crystal; symmetry; expt.; functional; result
monoclinic NpNa5O6; C2/m, No. 12; -; PBE; calculated minimum vertical gap between the valence and conduction bands 1.32 eV
orthorhombic AgCs2Cl3; Pnma, No. 62; -; r²SCAN+rVV10; calculated minimum vertical gap between the valence and conduction bands 3.55 eV
trigonal Fe4K2O7; P-31m, No. 162; optical gap 1.44 eV (hexagonal, powder, from absorption edge at 858 nm, UV-visible diffuse reflectance); r²SCAN+U+rVV10; calculated minimum vertical gap between the valence and conduction bands 2.41 eV
triclinic Mn3Li4O7; P1, No. 1; -; r²SCAN; calculated minimum vertical gap between the valence and conduction bands 0.56 eV
triclinic Tl2SiTe3; P-1, No. 2; -; HSE06; calculated minimum vertical gap between the valence and conduction bands 1.35 eV
monoclinic AlCuCl4; Pc, No. 7; AlCuCl4 (P-42c): optical gap 4.39 eV (powder, diffuse reflectance); HSE06; calculated minimum vertical gap between the valence and conduction bands 4.68 eV
tetragonal InCsF4; P4/mmm, No. 123; -; PBE; calculated minimum vertical gap between the valence and conduction bands 4.73 eV
monoclinic TlB3O6; C2, No. 5; -; HSE06; calculated minimum vertical gap between the valence and conduction bands 3.61 eV
α-MoMnO4; -; -; r²SCAN+U; calculated minimum vertical gap between the valence and conduction bands 2.67 eV
cubic TaNaF6; Fm-3m, No. 225; -; HSE06; calculated minimum vertical gap between the valence and conduction bands 8.68 eV
rhombohedral OsNa6O6; R-3, No. 148; -; r²SCAN; calculated minimum vertical gap between the valence and conduction bands 0.25 eV
monoclinic NaAlS2O8; C2/m, No. 12; -; HSE06; calculated minimum vertical gap between the valence and conduction bands 8.05 eV
RaThF6; R-3m; -; r²SCAN+rVV10; calculated minimum vertical gap between the valence and conduction bands 6.81 eV
orthorhombic PdLi2O2; Immm, No. 71; density 4.85 g/cm³ (Li2CuO2 type, single crystal, X-ray density, single-crystal X-ray diffraction); r²SCANh; "calculated minimum vertical gap between the valence and conduction bands 3.23 eV; calculated density 4.95 g/cm³; decomposition energy (negative if stable) -71 meV/atom"
KAlSi3O8; P3; -; r²SCAN; calculated minimum vertical gap between the valence and conduction bands 5.46 eV
Ag2TcCl6; Fm-3m; -; HSE06; calculated minimum vertical gap between the valence and conduction bands 2.89 eV